We ran DFT-r2SCAN on Cu₃TeS₃Cl [R3m, rhombohedral] (remark: doubtful) and found that its static dielectric constant κ is 11.4.
We ran DFT-PBEsol on 4H-SiC (-4.5% biaxial strain in the (0001) plane) and found that its static dielectric constant κ is 10.3. Experiment gives unstrained SiC (4H, P63mc) a static permittivity of 9.7 (300 K).
We ran DFT-PBE on beta-CsCl and found that its static dielectric constant κ is 6.5. As measured, CsCl (phase not stated) has a static permittivity of 7.2 (single crystal, low frequency).
We ran DFT-PBE on willemite-II Si₃N₄ (+1.5% biaxial strain in the (111) plane) and found that its static dielectric constant κ is 9.6. When unstrained Si3N4 (phase not stated) is measured, the static permittivity is 7.5 (300 K).
When MgZnO₂ [P-4m2, tetragonal] (+0.75% biaxial strain in the (001) plane) is calculated with DFT-r2SCAN, the static dielectric constant κ is 7.1.
When α-Li₃N is calculated with DFT-PBE (remark: doubtful), the static dielectric constant κ is 11.0. In the lab, it shows a static permittivity of 6 (along c, infrared reflectivity).
When GaAlN₂ [P3m1, trigonal] is calculated with DFT-PBEsol, the static dielectric constant κ is 9.4.
When zincblende AlP [F-43m, cubic] (+3% biaxial strain in the (111) plane, other dimensions held) is calculated with DFT-PBEsol, the static dielectric constant κ is 11.0. In experiments on unstrained AlP (zincblende, F-43m), the static permittivity is 9.8.
We ran DFT-PBE on hexagonal LaCl3 [P63/m] (-1.6% biaxial strain in the (0001) plane) and found that its static dielectric constant κ is 10.1. As measured, unstrained LaCl3 (hexagonal, P63/m) has a static permittivity of 8.02 (single crystal, in the basal plane, 82 K, IR reststrahlen reflection fit).
When cubic HfO2 [Fm-3m] is calculated with DFT-r2SCAN (remark: doubtful: two programs disagree under PBEsol), the static dielectric constant κ is 34.8. Measurements on it find a static permittivity of 22 (single crystal, 298 K, stabilized with 15% yttria).
We ran DFT-PBEsol on tetragonal YOCl [P4/nmm, tetragonal] (+3% biaxial strain in the (001) plane, other dimensions held) and found that its static dielectric constant κ is 30.9.
When NaLiS [P6₃/mmc, hexagonal] is calculated with DFT-PBEsol, the static dielectric constant κ is 19.0.
When BC₂N [P222₁, orthorhombic] (-2.4% biaxial strain in the (010) plane) is calculated with DFT-PBEsol, the static dielectric constant κ is 6.6.
We ran DFT-PBEsol on MgS [F-43m] and found that its static dielectric constant κ is 6.7. Measurements on MgS (rock salt, Fm-3m) find a static permittivity of 11.
When anatase TiO₂ (at 4 GPa) is calculated with DFT-PBE, the static dielectric constant κ is 51.8. As measured, TiO2 (anatase, I41/amd) at ambient pressure has a static permittivity of 31 (298 K, at 1 MHz).
When TiSiO4 [F-43m] is calculated with DFT-PBE, the static dielectric constant κ is 5.0. Experiment gives Ti0.5Si0.5O2 (alloy) a static permittivity of 23 (sol-gel film calcined at 600 C, 0.5 kHz to 13 MHz, approximate).